| Compound | Symmetry | System | Theory | Remark | Result | measured |
|---|---|---|---|---|---|---|
| ordered PdTe0.5Se1.5 | Pc, No. 7 | neutral Pd monovacancy (next to 4 Se and 2 Te), 24-site supercell | DFT-PBE | - | DOS near E_F (about ±0.4 eV) 0.581 states/eV per atom | - |
| rutile vanadium(IV) oxide | P4_2/mnm, No. 136 | (1 0 0) surface plane, film 6.9 angstroms in thickness | DFT-PBE | - | average nearest-neighbor distance 1.838 Å; film thickness (nucleus to nucleus) 6.521 Å; minimum distance between any two atoms 1.782 Å | - |
| NiPtV | Imm2, No. 44 | - | SevenNet-0 (machine-learned potential) | - | E_form -0.44 eV per atom | - |
| strontium tin oxide (SrSnO3) | Imma, No. 74 | neutral Sr-on-Sn antisite defect, 30-site supercell | revPBE+D3(BJ) | - | M_tot per cell 2 μ_B; max. atomic spin moment m_s 0.240 μ_B | - |
| wurtzite gallium(III) antimonide | P6_3mc, No. 186 | (10-10) surface plane, film 7.5 angstroms in thickness | DFT-r2SCAN | - | calculated bandgap 0.75 eV | GaSb (P63mc): band gap 0.84 eV (nanostructure, monochromated valence EELS onset) |
| alpha-aluminum trihydride | - | (11-20) surface plane, film 6.7 angstroms in thickness | revPBE+D3(BJ) | - | calculated minimum direct energy gap 2.619 eV | bulk AlH3 (R-3c): optical gap 3.72 eV (powder, UV-vis diffuse reflectance absorption edge) |
| rhombohedral Sb | R-3m | (11-20) surface, 13.1 Å film | DFT-PBE | doubtful | DOS near E_F (about ±0.2 eV) 0.235 states/eV per atom | - |
| Si3CGe2 | I-4m2, No. 119 | (1 0 0) surface plane, film 5.4 angstroms in thickness | DFT-PBE | doubtful: the cell's symmetry or starting geometry may have kept it from a lower structure | DOS near E_F (about ±0.2 eV) 0.485 states/eV per atom | - |
| moly disulfide (MoS2) | - | atomically thin sheet | HSE06@PBE | - | electron affinity 3.70 eV | - |
| GaCuI4 | C2/m, No. 12 | atomically thin sheet, 3-layer | PBEsol+D3 | - | electron work function 5.03 eV | - |
| wurtzite SnC | P63mc | - | DFT-PBE | - | calculated minimum direct energy gap 0.997 eV | - |
| FeCo | P-6m2, No. 187 | (11-20) surface plane, film 5.0 angstroms in thickness | DFT-PBE | not the ground state; doubtful | spin polarization P close to the Fermi level -81.90 % | - |